DFT results

When F4FeO4V3 (Ama2) is calculated with PBE+U, the magnetic moment is 0.25 μB per atom.
We ran DFT (PBE) on AuVC2O6 (R-3) and found that its magnetic moment is 0.20 μB per atom.
When Cu2MnN2 (P-3m1) is calculated with DFT (PBEsol), the magnetic moment is 0.55 μB per atom.
When FeNi (Fmmm) (+2% uniaxial strain along [100]) is calculated with DFT (PBEsol), the magnetic moment is 1.58 μB per atom. When unstrained Fe0.5Ni0.5 (alloy, Fm-3m) is measured, the saturation moment per atom is 1.65 μB (magnetisation).
We ran PBE+U on Cr3MgO8Zn (P6_3mc) and found that its magnetic moment is 0.46 μB per atom.
We ran rVV10 on Se8Ti2VZr (P-3m1) and found that its magnetic moment is 0.09 μB per atom.
We ran r2SCAN meta-GGA on Co2Sn (P6_3/mmc) (at 6 GPa) and found that its magnetic moment is 0.70 μB per atom. Measurements on Co2Sn (P63/mmc) at ambient pressure find a saturation moment per atom of 0.2667 μB (polycrystal, 10 K, magnetometry).
We ran DFT-LDA on FeCoGa2 (P4/mmm) (-3.6% uniaxial strain along [110]) and found that its magnetic moment is 0.10 μB per atom.